compound & symmetry & case & method & result & measured \\
\hline
IrPt$_{2}$Cu$_{3}$ & P3m1, No. 156 & Ga-for-Pt substitution (next to 6 Cu and 6 Pt), x_Ga = 25% & DFT (r2SCAN) & near-Fermi-level density of states (DOS, window half-width ≈ 0.4 eV) 0.651 states/eV per atom; degree of spin polarisation around E$_{F}$ -9.20 %; maximum site-projected spin moment 0.728 Bohr magnetons & - \\
orthorhombic germanium selenide & - & ultrathin sheet, 2-layer-thick film & optB88-vdW & E$_{vac}$ − E$_{VBM}$ 4.74 eV & GeSe (orthorhombic (GeS-type, Pnma)): ionisation energy 5.47 eV (photoemission) \\
BeZrB & P-6m2, No. 187 & (11-20)-oriented surface, 8.5 Å thick layer & DFT (r2SCAN) & calculated electronic band gap 0.00 eV & - \\
Ta$_{2}$WVP$_{4}$ & P3m1, No. 156 & Se-for-P substitution (next to 3 Ta and 3 W), x_Se = 25% & MS2 & near-Fermi-level density of states (DOS, window half-width ≈ 0.4 eV) 0.456 states/eV per atom & - \\